Simulation summary

DFT-PBEsol run on Ga₅AlN₅As (#156) finished: volume = 12.8 Å³ per atom
hybrid DFT (HSE06) run on VCo₃Ga₂ (#123) finished: volume = 11.4 Å³ per atom
DFT (r2SCAN) run on ordered Zn₀.₂₅Hg₀.₇₅S (#121) finished: volume = 24.2 Å³ per atom
DFT (r2SCAN) run on LiZrPtIn (#216), +2% biaxial strain in the (001) plane finished: volume = 17.6 Å³ per atom
MACE-MPA-0 (machine-learned potential) run on Au2InSi3 (P-4m2) finished: volume = 19.9 Å³ per atom
DFT-PBEsol run on ordered CsMg₀.₅Zn₀.₅AgSe₂ (#21) finished: volume = 28.5 Å³ per atom
DFT (r2SCAN) run on ZrNbMoIr (F-43m) finished: volume = 17.1 Å³ per atom
r²SCAN+SOC run on PtRh2Cu (Cmmm) finished: volume = 13.7 Å³ per atom
SCAN run on NiAs-type AlAs (P63/mmc) finished: volume = 18.0 Å³ per atom; vs lab value: AlAs (F-43m): volume = 22.67 Å³/atom (diffraction)
PET-OMat-S+D3(BJ) (machine-learned potential) run on zincblende beryllium monosulfide finished: volume = 14.0 Å³ per atom
hybrid DFT (HSE06) run on Rb₂NaP (#194), -0.75% biaxial strain in the (0001) plane finished: volume = 34.0 Å³ per atom
DFT (LDA) run on ordered Sn₀.₅Si₀.₅Pb (#160) finished: volume = 33.3 Å³ per atom
r²SCAN+SOC run on V₂Pt₃Zn (#123), -1.5% uniaxial strain along [001] finished: volume = 14.0 Å³ per atom
DFT (LDA) run on ordered Al₁.₅In₀.₅S₂Se (#8) finished: volume = 24.4 Å³ per atom
MACE-MPA-0+D3(BJ) (machine-learned potential) run on Rb2Li2MgZnSe4 (C222) finished: volume = 24.7 Å³ per atom
MACE-MPA-0 (machine-learned potential) run on YPt₂Zn₃ (#65) finished: volume = 17.4 Å³ per atom
r²SCAN+SOC run on Ge2Si3C3 (P3m1) finished: volume = 12.9 Å³ per atom
optPBE-vdW run on Ba₂SrNSb (#123) finished: volume = 32.0 Å³ per atom
DFT (r2SCAN) run on ordered Sc₀.₄In₀.₂Ga₀.₄N (#107) finished: volume = 11.0 Å³ per atom
DFT-PBEsol run on Ba2InBiO6 (Fm-3m) finished: volume = 15.1 Å³ per atom
DFT (r2SCAN) run on Sn₂C (#119) finished: volume = 21.9 Å³ per atom
DFT-PBEsol run on LuGaAl₂O₆ (#160) finished: volume = 10.5 Å³ per atom
r²SCAN+rVV10 run on Fe₂CoPt₆Ni₃ (#12) finished: volume = 13.3 Å³ per atom
MACE-MPA-0 (machine-learned potential) run on ordered MgAl₀.₇₅Ga₀.₂₅AsO (#1) finished: volume = 17.2 Å³ per atom